Calculated properties

AlSb(110) slab, 17.6 Å thick
functional: HSE06@PBE
ionization energy: 5.13 eV
measured: ionisation energy 5.22 eV ((110) face)

ZrS2(001) slab in No. 14, 15.6 Å thick
functional: DFT-r2SCAN
ionization energy: 5.64 eV
measured: ZrS2 (P-3m1): ionisation energy 6.9 eV (single crystal, (001) face, photoemission threshold)

wurtzite AlAs(10-10) slab, 10.4 Å thick
functional: HSE03
ionization energy: 5.69 eV
measured: AlAs (F-43m): ionisation energy 6 eV

MgZnO2 in P3m1, (11-20) surface, 8.2 Å film
functional: DFT-PBE
ionization energy: 5.75 eV

Ag3PS4(100) slab in No. 31, 7.5 Å thick
functional: LAK
ionization energy: 5.98 eV

Al2GaAs3(100) slab in No. 119, 6.0 Å thick
functional: TPSS
ionization energy: 5.26 eV

Ga2AlSb3 in P3m1, (11-20) surface, 6.6 Å film
functional: HSE06@PBE
ionization energy: 5.00 eV

alpha-Hg2MoO4, atomically thin sheet, 1L
functional: DFT-r2SCAN
ionization energy: 7.30 eV

Hf2ZrS6 in No. 148, atomically thin sheet, 2 monolayers
functional: HSE06@PBE
ionization energy: 6.89 eV

Cd2SnO4, (010)-oriented film, thickness ≈ 10 Å
functional: DFT-PBEsol
ionization energy: 5.94 eV

gamma-GaSe, atomically thin sheet, 3 monolayers
functional: DFT (LDA)
remark: doubtful
ionization energy: 5.48 eV
measured: GaSe (phase not stated): ionisation energy 5.4 eV

matlockite-type BaFCl(100) slab in No. 129, 6.5 Å thick
functional: DFT-PBEsol
ionization energy: 5.84 eV